Simulation summary

MgZnC [F-43m, #216] by r2SCAN -> calculated band gap 0.98 eV
CrGeS3 [R-3, #148] by HSE06 -> calculated band gap 2.49 eV
AgCr(SeO3)2 [R-3, #148] by HSE06 -> calculated band gap 3.52 eV
MoBO3 [R-3c, #167] by r2SCANh -> calculated band gap 2.88 eV
SmAcBe2O5 [C2, #5] by HSE06 (remark: 4f levels left out) -> calculated band gap 5.84 eV
Tl2Pb4Mg3Ge4S16 [I-42d] by HSE06 -> calculated band gap 3.06 eV
TcCo3Si4 [R3, #146] by r2SCAN -> calculated band gap 0.00 eV
orthorhombic lithium gallium sulfide by HSE06 -> calculated band gap 4.23 eV; vs measured: band gap 3.93 eV (300 K, optical absorption)
Na9RhSi6O18 [R3, #146] by HSE06 -> calculated band gap 2.49 eV
PdPt3Se4 [P4_2/m, #84] by r2SCAN -> calculated band gap 0.32 eV
LiGeN [R3m, #160] by HSE06+D3 -> calculated band gap 2.05 eV
Na2InHf2O2N3 [R-3m, #166] by HSE06 -> calculated band gap 2.46 eV
indium monoxide (InO) [I4/mmm, #139] by r2SCANh -> calculated band gap 1.71 eV
GaAl2N3 [Pnnm, #58] by HSE06 -> calculated band gap 4.65 eV; vs measured: GaAl2N3 (alloy, P63mc): band gap 4.87 eV (film, optical transmittance and reflectance)
Cs3YBiSb [Pmmm, #47] by HSE06 -> calculated band gap 0.00 eV
HgAs2 [P4_12_12, #92] by r2SCAN -> calculated band gap 0.36 eV
AgAuBr2 [C2/m] by HSEsol -> calculated band gap 2.39 eV
HgAl2Sb2Te [Imm2, #44] by HSE06 -> calculated band gap 1.47 eV
BaCu3S3 [Pm-3n, #223] by HSE06 -> calculated band gap 0.00 eV
Cu3Cd6In3Sn2S14 [P1, #1] by HSE06 -> calculated band gap 1.68 eV
LiWAs [F-43m, #216] by HSE06 -> calculated band gap 0.00 eV
Cs3AgAl4O8 [P-1] by G0W0 with spin-orbit coupling -> calculated band gap 5.59 eV
Bi7Te [Pnnm], no spin by r2SCAN+rVV10 -> calculated band gap 0.00 eV
TlAg2RhO4 [P-31m, #162] by HSE06 -> calculated band gap 1.30 eV